PBE gives PbCl2-type ThS₂ a heat of formation of -2.00 eV per atom. In experiments on it, the formation enthalpy is -626.3 kJ/mol (298 K).
r2SCANh gives beta-LiAl (Fd3̄m) a cell volume per atom of 15.9 Å³ per atom.
r2SCAN+rVV10 predicts that naquite (FeSi) has a lattice constant a of 4.435 Å. Experimentally, it has a = 4.489 Å (B20, 298 K).
B3LYP predicts that alpha-Fe₂O₃ (R3̄c) has an elastic modulus C33 of 308 GPa, an elastic modulus C44 of 75.6 GPa and an elastic modulus C66 of 92.8 GPa. Experimentally, it has a C33 of 299.2 GPa (single crystal, 298 K, ultrasonic), a C44 of 85.69 GPa (hematite, single crystal, 298 K) and a C66 of 93.5 GPa (hematite, single crystal).
vdW-DF-cx gives cubic perovskite KNiF₃ a cell volume per atom of 12.8 Å³ per atom.
LDA predicts that delafossite AgInO₂ has a cell volume per atom of 14.1 Å³ per atom. In the lab, AgInO2 (R-3m) shows a volume of 14.63 Å³/atom (diffraction).
vdW-DF2 predicts that Hf₂Au (I4/mmm) has a heat of formation of -0.42 eV per atom.
revPBE gives YTe3 (Cmcm) (remark: it relaxed far from the starting structure) a heat of formation of -0.93 eV per atom.